ZnGa2SiN4 [I-42m, No. 121] by M06 -> calculated E_gap 4.63 eV
Cd2Al2SiGeN6 [P1, No. 1] by M11 -> calculated E_gap 8.50 eV
AuLiF6 [R-3], on the lattice of AuAgF6 by DFT-HSE06 -> calculated E_gap 4.12 eV
ordered In0.5Ga0.5N [P-4m2, No. 115], at 15 GPa by DFT-HSE06 -> calculated E_gap 1.76 eV [measured: In0.5Ga0.5N (alloy, wurtzite, P63mc): band gap 1.75 eV (film, 295 K, optical absorption)]
Ba3OTe2 [P-3m1, No. 164] by DFT-PBEsol -> calculated E_gap 1.10 eV
ordered Sc0.5In0.5N [I41/amd, No. 141], at 7.5 GPa by DFT-HSE06 -> calculated E_gap 2.71 eV
ZrBiSe [Immm, No. 71], on the lattice of ZrSbSe by r2SCAN+SOC -> calculated E_gap 0.00 eV
Cs2Au6Se3S [Cm, No. 8] by DFT-HSE06 -> calculated E_gap 2.37 eV